According to HSE06@PBE, an ultrathin sheet of Sb<sub>4</sub>S<sub>5</sub>Se [Cm] (1 layer) has a computed smallest direct gap of 1.359 eV. At the HSE06@PBE level, a sheet of MoTeSe [C2/m] (2 layers) shows a computed band gap of 1.50 eV. According to PBE, the (0 1 0) surface of WMo [Cmmm] (9.0 Å film) has a density of states within about 0.2 eV of the Fermi level of 0.831 states/eV per atom. According to HSE06, a neutral gallium antisite on the tellurium site (Ga<sub>Te</sub>) in a sheet of gallium telluride (36-atom cell) (remark: doubtful) has an electron affinity of 4.66 eV. According to r²SCAN, the (1 1 0) surface of half-Heusler ZrCoSb (10.8 Å film) has an electron affinity of 3.89 eV. According to PBEsol, In2Ga2As3Sb [R3m] has a lattice constant a of 4.240 Å and a lattice constant c of 41.53 Å. At the PBEsol+D3 level, the (11-20) surface of CuPt-ordered Ga2PAs [R3m] (6.0 Å film) shows a computed band gap of 0.20 eV. Experimentally, bulk Ga2PAs (alloy, F-43m) has a band gap of 2.0 eV (300 K). According to PBE+D3(BJ), a neutral missing selenium atom (V<sub>Se</sub>) (next to 3 Nb) in NbMoS<sub>2</sub>Se<sub>2</sub> [P3m1] (24-atom cell) (remark: doubtful) has a density of states within about 0.4 eV of the Fermi level of 0.260 states/eV per atom. According to PBEsol, the (11-20) surface of MgCdSe2 [P3m1] (6.5 Å film) has an electron affinity of 3.90 eV. According to LDA, NbWSe<sub>4</sub> [P-6m2] has a density of states within about 0.4 eV of the Fermi level of 0.414 states/eV per atom. At the PBEsol level, Li<sub>2</sub>HOI [Pnma] shows a lattice constant a of 10.41 Å, a lattice constant b of 5.556 Å, a lattice constant c of 6.475 Å, a density of 2.800 g/cm³, a mean distance to the nearest neighbour of 1.679 Å and a shortest distance between two atoms of 0.983 Å. In experiments on Li2HOI (Pnma), a = 10.339, b = 5.567, c = 6.643 Å (diffraction, on the paper's own axes). At the PBE level, the (100) surface of KO3Cl [Pnma] (13.8 Å film) shows an electron affinity of 1.17 eV. At the PBEsol level, HfSnSi<sub>2</sub>O<sub>8</sub> [I-4m2] shows a volume of 10.7 Å³/atom. According to PET-OMat-S+D3(BJ) (machine-learned potential), an ultrathin sheet of InGaSe<sub>2</sub> [C2/m] (1 layer) has a cleavage energy of 0.37 J/m2. At the PET-OMAD-S (machine-learned potential) level, GaAl<sub>4</sub>P<sub>3</sub>As<sub>2</sub> [R3m] shows a volume of 21.4 Å³/atom. At the r²SCAN level, a zirconium-on-thorium substitution (Zr<sub>Th</sub>) in ThCr<sub>2</sub>Si<sub>2</sub> [I4/mmm] (1 in 5) (remark: doubtful: it includes the strain energy of another functional's geometry) shows a substitution energy of 1.12 eV. According to MEAM (force field), L12 Pt<sub>3</sub>Ni [Pm-3m] (remark: not the ground state) has a volume of 14.1 Å³/atom. At the r²SCAN level, the (11-20) surface of Hf<sub>2</sub>CN [R-3m] (4.8 Å film) shows a mean distance to the nearest neighbour of 2.208 Å, a distance between the film's outermost nuclei of 3.230 Å and a shortest distance between two atoms of 2.164 Å. At the PET-OMAD-S (machine-learned potential) level, a neutral missing nitrogen atom (V<sub>N</sub>) in Ti<sub>4</sub>CN [Cmmm] (24-atom cell, from the pure elements) shows a defect formation energy of 4.96 eV. At the PBEsol level, Sc<sub>3</sub>Al<sub>2</sub>N<sub>5</sub> [I4/mmm] shows a computed smallest direct gap of 0.188 eV. According to r²SCAN, the (1 0 0) surface of CaCo<sub>2</sub>P<sub>2</sub> [I4/mmm] (3.8 Å film) has a net moment of 0.30 μB/atom. At the PBE+D3(BJ) level, an ultrathin sheet of scandium(III) telluride [R-3m] (2 layers) shows a cleavage energy of 0.45 J/m2. At the r²SCAN level, AlGa<sub>7</sub>As<sub>4</sub>Sb<sub>4</sub> [Pm] shows a density of 5.236 g/cm³, a mean distance to the nearest neighbour of 2.520 Å, a lattice constant a of 7.234 Å, a lattice constant b of 4.180 Å, a lattice constant c of 13.87 Å and a β of the conventional cell of 100.0 °. According to MS2, WMo<sub>2</sub> [C2/m] has a density of states within about 0.4 eV of the Fermi level of 0.545 states/eV per atom. According to PBE, the (11-20) surface of Al<sub>2</sub>PAs [P3m1] (4.0 Å film) has a mean distance to the nearest neighbour of 2.340 Å, a distance between the film's outermost nuclei of 2.555 Å and a shortest distance between two atoms of 2.309 Å. At the PBEsol level, the (10-10) surface of KTlCl<sub>2</sub> [P-3m1] (7.5 Å film) shows an electron affinity of 2.44 eV. According to LDA, aluminum antimonide [P3m1] (under +2.25% of biaxial strain in the (0001) plane) has a computed widest gap near the Fermi level of 0.574 eV and a computed gap between filled and empty levels of 0.574 eV. In experiments on unstrained AlSb (zincblende, F-43m), the band gap is 1.6 eV (0 K). According to PBEsol, a neutral missing oxygen atom (V<sub>O</sub>) (4-fold site) in Zn<sub>2</sub>Ti<sub>3</sub>O<sub>8</sub> [R-3m] (26-atom cell, from the pure elements) has a defect formation energy of 5.60 eV. According to PET-OMat-S (machine-learned potential), the (001) surface of Ti2CN [Pmmn] (6.0 Å film) has a surface energy of 3.56 J/m2. According to PBEsol, a nickel-on-titanium substitution (Ni<sub>Ti</sub>) in strontium titanate [Pm] (1 in 6) has a computed widest gap near the Fermi level of 0.777 eV and a computed gap between filled and empty levels of 0.483 eV. In experiments on undoped SrTiO3 (Pm-3m), the band gap is 3.2 eV (298 K). According to r²SCAN, Ge substituting for P in Li3PS4 [Fmm2] (under -0.75% of biaxial strain in the (110) plane (on the ordered crystal's own axes), 1 in 4) (remark: doubtful: it includes the strain energy of another functional's geometry) has a substitution energy of 1.41 eV. According to PET-OMat-S (machine-learned potential), a neutral Cs vacancy in vacancy-ordered double perovskite Cs2SnBr6 [Fm-3m] (36-atom cell, from the pure elements) has a defect formation energy of 4.47 eV.